First-principles data

AlB2N2P (Imm2) by r2SCAN → density of states N(E) averaged over approximately E_F ± 0.2 eV 0.115 states/eV per atom
Sr2Mg5Si3 (P4mm) by r2SCAN+D4 → V/N 23.8 A^3/atom
Cu2CaGeTe4 (I-42m) by r2SCAN → V/N 30.4 A^3/atom
MoIr3 (P63/mmc), -1% biaxial strain in the (0001) plane by WC (remark: doubtful: the average over energy may be far from the value at the Fermi level itself, and can even change the other way) → density of states N(E) averaged over approximately E_F ± 0.2 eV 0.587 states/eV per atom
Zr2FeIr2CoAl2 (P-4m2) by PET-OMat-S (machine-learned potential) → V/N 15.1 A^3/atom
AlBN2 (R3m), same cell size and shape as GaBN2 by HSE06 → calculated min. direct gap 5.320 eV
LaPtPdAl2 (P4/nmm) by MS-PBEl → calculated band gap 0.00 eV
SiSe2 (C2221) by rVV10 → formation energy -0.24 eV/atom [experiment: SiSe2 (Ibam): formation enthalpy = -180 kJ/mol, or -0.61 eV/atom (298 K, thermochemical tables)]
LaY3Ag4O4 (I4mm), (100)-plane biaxial strain: +2% by SCAN → density of states N(E) averaged over approximately E_F ± 0.4 eV 0.205 states/eV per atom
Sc4AsSe3 (I4/mmm) by LDA → calculated band gap 0.00 eV
Fe2Te3O12 (P21/c) by HISS (remark: not the ground state) → maximum local spin moment 4.284 Bohr magnetons
Mo3Co2NiSi3 (P3m1), under uniaxial strain of +1% in the [1-100] direction by HISS → V/N 13.8 A^3/atom